First-principles data

crystal; symmetry; theory; isotropic shear modulus [GPa]; isotropic Young's modulus [GPa]; isotropic Poisson's ratio; elastic constant C11 [GPa]; elastic constant C12 [GPa]; elastic constant C13 [GPa]; measured
Ta4AlC3 MAX phase; -; PBE+D3; 161; 397; 0.235; 461; 159; 155; shear modulus 132 GPa (β, 413 MAX phase), Young's modulus 324 GPa (β, 413 MAX phase), Poisson's ratio 0.23 (β)
calcium boride (CaB6); Pm-3m, No. 221; vdW-DF2; 85.9; 216; 0.255; 420; 10.6; 10.6; Young's modulus 451 GPa (CaB6 type)
Ti2GaN MAX phase; -; MS2; 121; 295; 0.216; 332; 83.5; 107; -
B2 LaAg; -; vdW-DF2; 13.7; 37.4; 0.362; 58.2; 38.9; 38.9; C11 60.3 GPa (270 K, elastic constant measurement), C12 43.2 GPa (270 K, elastic constant measurement)
1T-VSe2; P-3m1; revPBE+D3; 46.4; 110; 0.184; 156; 22.0; 27.8; -
AlB2-type TiB2; P6/mmm; HSEsol; 289; 647; 0.119; 726; 73.5; 115; shear modulus 259 GPa (ceramic, extrapolated to zero porosity), Young's modulus 560 GPa (ceramic, >95% dense), Poisson's ratio 0.11 (298 K), C11 690 GPa (hexagonal, single crystal, 298 K), C12 48.98 GPa (single crystal, 300 K), C13 101 GPa (hexagonal)
Pt; Fm-3m; rVV10; 45.6; 128; 0.406; 278; 203; 203; shear modulus 63.12 GPa (298 K), Young's modulus 166 GPa (fcc), Poisson's ratio 0.397, C11 346.7 GPa (cubic, single crystal), C12 250.7 GPa (single crystal, 300 K)
Ta2AlC MAX phase; P63/mmc; rVV10; 120; 298; 0.243; 330; 119; 129; shear modulus 121 GPa (211 MAX phase), Young's modulus 292 GPa (polycrystal, experiment), Poisson's ratio 0.2 (211 MAX phase)